r2SCAN meta-GGA run on Sr5TeS4 in I4/mmm finished: net magnetic moment μ = 0.00 μB/atom
HSE06 hybrid DFT run on monoclinic ZnLi2GeO4 in Pc finished: V/N = 10.9 Å^3/atom
r²SCAN+rVV10 run on tetragonal HgNaCl3 in I4mm finished: V/N = 26.1 Å^3/atom
r2SCAN meta-GGA run on tetragonal CuMn2 in I4/mmm finished: V/N = 13.4 Å^3/atom
r2SCAN meta-GGA run on tetragonal CeAgNSe in P4/nmm finished: V/N = 18.9 Å^3/atom
r2SCAN meta-GGA run on orthorhombic MnYCsSe3 in Cmcm finished: theoretical energy gap = 2.15 eV
r²SCAN+rVV10 run on tetragonal MgLiAs in P4/nmm finished: V/N = 19.8 Å^3/atom
r²SCAN+U run on triclinic MoWMn2O6 in P1 finished: net magnetic moment μ = 0.60 μB/atom
DFT (PBE) run on tetragonal FeMnVSi in P4/nmm finished: mass per unit volume = 7.08 g/cc, energy relative to competing phases = -53 meV per atom, E_coh = 5.24 eV atom⁻¹, D(E_F) = 0.14 per eV per atom
DFT (PBEsol) run on orthorhombic Ga2PdY in Cmcm finished: mass per unit volume = 7.76 g/cc, D(E_F) = 0.41 per eV per atom
G0W0 with the Bethe-Salpeter equation (from r²SCAN) run on CsIO4 in I41/a finished: theoretical E_g^opt (G0W0+BSE) = 3.67 eV, lowest direct excitonic transition energy from G₀W₀ and the Bethe–Salpeter equation = 3.68 eV, theoretical exciton binding energy included in the optical gap = 2.60 eV
r2SCAN meta-GGA run on cubic NiLi2Ge in F-43m, element: Li finished: E_bind (least tightly bound Li atom) = 0.97 eV, potential vs. Li metal for removing the least tightly bound Li atom = 0.97 V, negative of the relaxation volume of the lowest-energy Li vacancy = 5.1 Å3, net magnetic moment of the cell with one Li atom removed relative to the pristine cell = 0.00 μ_B
r2SCAN meta-GGA run on tetragonal Ga2BeIr2Nb2 in P-4m2 finished: net magnetic moment μ = 0.00 μB/atom
r2SCAN meta-GGA run on cubic Fe2MnS4 in Fd-3m finished: mass per unit volume = 3.82 g/cc, energy relative to competing phases = 56 meV per atom, E_coh = 4.14 eV atom⁻¹, D(E_F) = 0.10 per eV per atom
HSE06 hybrid DFT run on monoclinic Bi2Au3NaRb2 in C2/m finished: theoretical E_g^dir = 1.06 eV
r2SCAN meta-GGA run on hexagonal Pt6GdKB2 in P6/mmm finished: ΔH_f = -0.54 eV atom⁻¹
r²SCAN0 run on hexagonal LiCl in P63/mmc finished: V/N = 16.5 Å^3/atom [measured: LiCl (Fm-3m): volume 17.00 Å³/atom (diffraction)]
HSE06 hybrid DFT run on tetragonal ErAgS2 in I41md (remark: 4f levels left out) finished: theoretical E_g^dir = 3.16 eV
r²SCAN+rVV10 run on monoclinic CuCsBr2 in C2/c finished: net magnetic moment μ = 0.00 μB/atom
diffusion Monte Carlo on cohesion (with LDA's fixed nodes) run on LaAsO3 in P21/m finished: E_coh (DMC) = 5.89 eV atom⁻¹
DFT (PBE) run on monoclinic CuNiHf2 in P21/m, non-spin-polarized finished: shear modulus μ = 44 GPa, Young's modulus of elasticity = 120 GPa
r2SCAN meta-GGA run on orthorhombic BeIrV in Pnma finished: net magnetic moment μ = 0.00 μB/atom
DFT (PBE) run on cubic IrYB in P213 finished: ΔH_f = -0.69 eV atom⁻¹
r2SCAN meta-GGA run on tetragonal ScBi2O4Cl in P4/mmm, non-spin-polarized finished: theoretical energy gap = 2.12 eV
PBE against the same structure run on BaRh2Zn in R-3m, compare: structure finished: E_PBE − E_PBE(lower structure in the trial's report) = 27 meV per atom
r2SCAN meta-GGA run on tetragonal CrFeLi2O4 in P-4m2 finished: mass per unit volume = 4.37 g/cc, E_coh = 4.99 eV atom⁻¹
r2SCAN meta-GGA run on orthorhombic Pd3B in Pnma, (100) face finished: E_surf = 1.89 J/m^2
HSE06 hybrid DFT run on Na2HfTeO6 in P21/c finished: theoretical energy gap = 4.96 eV
HSE06 hybrid DFT run on Te3I2 in C2/m finished: theoretical energy gap = 0.00 eV
r2SCAN meta-GGA run on orthorhombic Mn2CaNaO5 in Pmc21 finished: net magnetic moment μ = 0.11 μB/atom
r2SCAN meta-GGA run on HfTiNbB6 in P-6m2 finished: shear modulus μ = 240 GPa, Young's modulus of elasticity = 555 GPa
r2SCAN meta-GGA run on tetragonal VOsRuO6 in P42nm finished: maximum local magnetic moment = 1.07 μ_B, J_s = 0.24 T, absolute value of the spin polarization at E_F = 8 %